Simulation summary

Sm₂MgCoO₆ [P2₁/c, No. 14]; r2SCAN+U (remark: 4f moments left out); largest atomic magnetic moment: 0.97 μB; magnetisation μ0M: 0.00 T; energy advantage of parallel spin alignment over the best alternative arrangement: -1 meV per magnetic atom
TlLuSe₂ [R3̄m, No. 166]; vdW-DF-cx; V/N: 27.1 Å³/atom
TlTaCl₆ [C2/c, No. 15]; rev-vdW-DF2; net magnetic moment μ: 0.00 μB per atom
KNa₂PS₄ [I4̄2m, No. 121]; AFQMC on cohesion (with the RPA's size correction); E_coh (AFQMC): 3.44 eV per atom; ratio of the correlation contribution to the total cohesive energy: 40 %
Ti₄Co₄Be₂Si₅ [I4/mmm, No. 139]; r2SCAN; E_form: -0.65 eV per atom
cubic perovskite CsHgF₃; r2SCAN; volumetric mass density: 6.72 g cm⁻³; formation energy ΔEcp relative to the most competing phases: -32 meV per atom; cohesion energy: 2.96 eV per atom
Ba3V2O7 [I4/mmm]; r2SCAN+U+rVV10; calculated direct gap Eg^dir: 0.72 eV
Sr₃Ru₂O₇F₂ [P2/c, No. 13]; r2SCAN; E_form: -2.43 eV per atom
Cr₃F₈ [C2/m, No. 12]; r2SCAN+U; V/N: 14.3 Å³/atom
Ni₂PtP₆ [P2₁/c, No. 14]; r2SCAN; net magnetic moment μ: 0.00 μB per atom
CuAlTe2 [I-42d]; HSE06; net magnetic moment μ: 0.00 μB per atom
AuInPb [F4̄3m, No. 216]; r2SCAN; formation energy ΔEcp relative to the most competing phases: 41 meV per atom
Ti₂FeCoAs₂ [Immm, No. 71]; r2SCAN; E_form: -0.68 eV per atom
Y2Cu2O5 [Pna21]; r2SCAN; net magnetic moment μ: 0.00 μB per atom
Li₄PdPt₄O₁₂ [C2/c, No. 15]; r2SCAN; volumetric mass density: 7.84 g cm⁻³; cohesion energy: 4.31 eV per atom
TiPO₃F₃ [P2₁/c, No. 14]; r2SCAN+rVV10; K0: 23 GPa
Cs3Mg2F7 [I4/mmm]; PBEsol, harmonic; lowest Γ-point optical phonon frequency (PBEsol, negative if imaginary): 50 cm-1; PBEsol maximum zone-center phonon frequency without the nonanalytic term: 465 cm-1; lowest cell-doubling zone-boundary phonon frequency from PBEsol (imaginary frequencies given as negative): 18 cm-1; GGA-PBEsol frequency of the leading phonon instability (negative, 0 if absent): 0 cm-1; PBEsol highest phonon frequency ω_max: 474 cm-1; average phonon frequency (PBEsol): 207 cm-1
KFePdF₆ [F4̄3m, No. 216]; r2SCAN+U; E_form: -2.31 eV per atom
YOBr [P4/nmm]; r2SCAN; E_form: -3.23 eV per atom
ThVO₄F [Cmce, No. 64]; r2SCAN; calculated direct gap Eg^dir: 3.50 eV
MgGa₂Se₄ [Pc, No. 7]; HSE06; calculated direct gap Eg^dir: 2.94 eV [experimental value: MgGa2Se4 (defect chalcopyrite-like, tetragonal, I-4): band gap = 2.96 eV (powder, 300 K, UV-Vis-NIR diffuse reflectance)]
Ga(NO2)(NO3)4 [C2]; r2SCAN+rVV10; E_form: -0.46 eV per atom
TlTbF₆ [Amm2, No. 38]; r2SCAN+rVV10; E_form: -3.29 eV per atom
beta-GaO(OH) [Pmn2₁, No. 31]; optB86b-vdW; net magnetic moment μ: 0.00 μB per atom
VO(OH)₂ [C2/c, No. 15]; r2SCAN+U+rVV10; calculated band gap: 1.48 eV
NaMnSe2 [Pm]; r2SCAN; net magnetic moment μ: 0.00 μB per atom
Cs₂Ni₂As₂O₃(AsO₄)₂ [P1, No. 1]; r2SCAN+U; net magnetic moment μ: 0.00 μB per atom
KCa3OsO6 [R-3c]; r2SCAN; volumetric mass density: 5.05 g cm⁻³; formation energy ΔEcp relative to the most competing phases: 82 meV per atom; cohesion energy: 5.30 eV per atom
carobbiite (KF), no spin; r2SCAN+rVV10; E_form: -2.97 eV per atom [experimental value: KF (rock-salt, Fm-3m): formation enthalpy = -134.46 kcal/mol, or -2.9154 eV/atom]
KCdP [P6̄m2, No. 187]; r2SCAN; volumetric mass density: 3.58 g cm⁻³; formation energy ΔEcp relative to the most competing phases: 18 meV per atom; cohesion energy: 2.23 eV per atom
Bi2CuO4 [I422]; r2SCAN+rVV10; volumetric mass density: 8.55 g cm⁻³; formation energy ΔEcp relative to the most competing phases: 211 meV per atom; cohesion energy: 3.95 eV per atom; density of states at the Fermi level: 0.13 per eV per atom [experimental value: Bi2CuO4 (P4/ncc): density = 8.56 g/cm³]
rutile-type CoF₂; r2SCAN+U; energy difference ΔE = E(AFM) − E(FM) with both states in the same structure: -12.3 meV per magnetic atom; change in E_AFM − EFM per 1% volume expansion: 0.28 meV per magnetic atom; volume change on going from antiparallel to parallel spin order: 0.11 %; ratio of local moment magnitudes in the ferromagnetic state to those in the antiferromagnetic state: 1.00